First-principles data

According to r2SCAN+D3(BJ), GaBNAs [P-6m2] (at 0.5 GPa) has a volume of 15.8 Å³ per atom.

According to HSE06, In5N2PAs2 [R3m, No. 160] has a volume of 22.3 Å³ per atom.

At the GGA-PBEsol level, In3AsSb2 [P3m1, No. 156] shows a volume of 32.5 Å³ per atom.

According to HSE06+D3(BJ), TaWSe3Te [P3m1] has a volume of 20.7 Å³ per atom.

At the r2SCAN+rVV10 level, β-MgAgSb shows a volume of 21.9 Å³ per atom. In the lab, MgAgSb (I-4c2) shows a volume of 22.27 Å³/atom (diffraction).

At the PET-OMAD-S (machine-learned potential) level, TlSe-type TlInTe2 (at 4.5 GPa) shows a volume of 27.6 Å³ per atom. When TlInTe2 (I4/mcm) at ambient pressure is measured, the volume is 32.38 Å³/atom (diffraction).

According to B3PW91, Li3NbO4 [I4/mmm] has a volume of 9.0 Å³ per atom. As measured, Li3NbO4 (C2/m) has a volume of 9.39 Å³/atom (20 K, diffraction).

At the PET-MAD-S 1.6 (machine-learned potential) level, NbTaW2Mo4 [P4/mmm, No. 123] shows a volume of 16.3 Å³ per atom.

According to r2SCAN+D3(BJ)-ATM, ZnHfO3 [R3c, No. 161] has a volume of 11.5 Å³ per atom.

According to GGA-PBEsol, GaB2NAs2 [P3m1, No. 156] (at 3 GPa) has a volume of 12.8 Å³ per atom.

According to PET-OMAD-S (machine-learned potential), CdHfF6 [Fm-3m, No. 225] (at 16 GPa) has a volume of 16.1 Å³ per atom.

According to LDA, Ta6GeSi2 [P-62m] has a volume of 15.9 Å³ per atom.

According to vdW-DF2, Zr3PdPt2Zn3In3 [Imm2, No. 44] (at 5 GPa) has a volume of 19.0 Å³ per atom.

At the GGA-PBEsol level, Mg2AgInSe4 [I-42m] (+0.75% biaxial strain in the (100) plane) shows a volume of 26.8 Å³ per atom.

At the r2SCAN+SOC level, BaInAl [I4/mmm, No. 139] shows a volume of 31.9 Å³ per atom.

According to HSE06, LaAu4 [I4/mmm, No. 139] has a volume of 21.8 Å³ per atom.

According to rigid-ion Morse (force field), ZnZrO3 [R-3, No. 148] has a volume of 11.7 Å³ per atom.

At the PET-OMat-S (machine-learned potential) level, β-MoB [Cmcm, No. 63] (+1% biaxial strain in the (010) plane) shows a volume of 10.5 Å³ per atom. When unstrained MoB (I41/amd) is measured, the volume is 10.23 Å³/atom (diffraction).

According to MS-PBEl, KAlSe2 [I-42d] has a volume of 30.2 Å³ per atom.

At the r²SCAN level, Cd3SnSe4 [I-42m, No. 121] shows a volume of 31.0 Å³ per atom.

According to r²SCAN, InAlGaAs2P [Cm, No. 8] has a volume of 23.8 Å³ per atom.

At the r²SCAN level, Hf3Sc2Zn [P4/mmm, No. 123] shows a volume of 21.4 Å³ per atom.

At the HSE06+D3 level, BS [Fmm2] shows a volume of 13.7 Å³ per atom.

At the GGA-PBEsol level, zinc-blende MgSe [F-43m] shows a volume of 26.2 Å³ per atom.